{"formula": "Hf₃Zr₂CN₄", "sg": "R3m", "case": "+1% equibiaxial strain in (10-10)", "xc": "GGA-PBEsol", "volume per atom [Å³/atom]": 11.9}
{"formula": "γ-pentaniobium trisilicide", "xc": "GGA-PBE", "volume per atom [Å³/atom]": 16.3, "experiment": "Nb5Si3 (I4/mcm): volume 15.91 Å³/atom (diffraction)"}
{"formula": "InBP₂", "sg": "P-4m2", "xc": "GGA-PBE", "volume per atom [Å³/atom]": 18.1}
{"formula": "Pt₃NiGe₂Si₂", "sg": "Pm", "case": "uniaxially strained by -1.2% along [001]", "xc": "GGA-PBEsol", "volume per atom [Å³/atom]": 14.8}
{"formula": "2H-tungsten diselenide", "sg": "P6₃/mmc", "xc": "r²SCAN+rVV10", "volume per atom [Å³/atom]": 20.8, "experiment": "volume 20.26 Å³/atom (diffraction)"}
{"formula": "gallium aluminum oxide (GaAlO₃)", "sg": "R-3", "case": "ordering with R-3 symmetry, 62% of pairs unlike", "xc": "SevenNet-0 (machine-learned potential)", "volume per atom [Å³/atom]": 9.4}
{"formula": "strontium vanadium oxide (Sr₂V₆O₁₃)", "sg": "Cm", "xc": "PBE+U", "volume per atom [Å³/atom]": 12.6}
{"formula": "intermetallic AgCu₄NiSn₂", "sg": "R3m", "xc": "GGA-PBE", "volume per atom [Å³/atom]": 15.3}
{"formula": "gold", "xc": "GGA-PBEsol", "volume per atom [Å³/atom]": 17.0, "experiment": "volume 16.96 Å³/atom (diffraction)"}
{"formula": "iridium copper germanide (IrCuGe₂)", "sg": "Pnnm", "xc": "RPBE", "volume per atom [Å³/atom]": 16.6}
{"formula": "NaLaZr2O6", "sg": "Imm2", "xc": "GGA-PBE", "volume per atom [Å³/atom]": 13.8}
{"formula": "ordered CdSe₀.₅Te₀.₅", "sg": "C2/m", "xc": "GGA-PBEsol", "volume per atom [Å³/atom]": 24.8}
{"formula": "BAlP₂", "sg": "P-4m2", "xc": "GGA-PBE", "volume per atom [Å³/atom]": 16.1}
{"formula": "strontium titanate", "sg": "Amm2", "case": "uniaxially strained by -0.8% along [100]", "xc": "GGA-PBEsol", "volume per atom [Å³/atom]": 11.8, "experiment": "unstrained SrTiO3 (Pm-3m): volume 11.91 Å³/atom (diffraction)"}
{"formula": "thallium lithium iron fluoride (Tl₂LiFeF₆)", "sg": "P-3m1", "xc": "SevenNet-0 (machine-learned potential)", "volume per atom [Å³/atom]": 16.3}
{"formula": "SnGeSi6", "sg": "P-42m", "case": "at 1.5 GPa", "xc": "GGA-PBE", "volume per atom [Å³/atom]": 22.1}